Calculated properties

2H-ScCuO2 (P6_3/mmc), -1% uniaxial deformation along [0001]; rigid-ion Morse (force field); V/N: 12.7 Å3/atom; vs observed: unstrained ScCuO2 (P63/mmc): volume 12.79 Å³/atom (300 K, diffraction)
YTlGeI6 (P312); DFT (LDA); C33: 23.38 GPa; C44: 7.99 GPa; Poisson's ratio (Voigt–Reuss–Hill average): 0.360; polycrystalline longitudinal elastic wave velocity v_l: 2.363 km/s; isotropic aggregate V_S: 1.106 km/s; Debye temperature from elastic constants: 108.9 K
Ta3Cu2 (I4/mmm); HISS; calculated bandgap energy: 0.00 eV
ordered Mg0.25Cd0.5Hg0.25Se (Amm2); DFT-PBEsol; electron effective mass m*: 0.04 m_e
MoNi3Al2 (P4/mmm); DFT-r2SCAN; E_form: -0.42 eV/atom
Ga3PSb2 (I-4m2); DFT-r2SCAN; calculated bandgap energy: 0.46 eV
Li2SiSSe2 (Imm2), at the lattice parameters of Li2GeSSe2; DFT-HSE06; minimum optical phonon frequency ω_min at the Γ point (imaginary modes negative): 61.22 1/cm
Hg2SnGeAs4 (I-4), on the lattice of Cd2SnGeAs4; DFT-r2SCAN; mean NN distance: 2.523 Å; mean Hg-site bond distance (CN = 4): 2.650 Å
CuAl4InO8 (R3m), on the lattice of CuAl4GaO8; DFT-PBEsol; minimum optical phonon frequency ω_min at the Γ point (imaginary modes negative): 89.92 1/cm
MgHfAu2 (Fm-3m); DFT-HSE06; V/N: 18.5 Å3/atom
Y2PdAg (P4/mmm), (110) biaxial strain, ε_∥ = +2%, ε_⊥ = 0; optB88-vdW; density of states N(E) averaged over approximately E_F ± 0.2 eV: 0.807 states/eV per atom; average of the two in-plane principal stresses (tension taken as positive): 3.129 GPa
strontium nitride hydride (R3m), at the lattice parameters of Ba2NH; DFT-HSE06; mean NN distance: 2.716 Å; mean Sr-site bond distance (CN = 6): 2.892 Å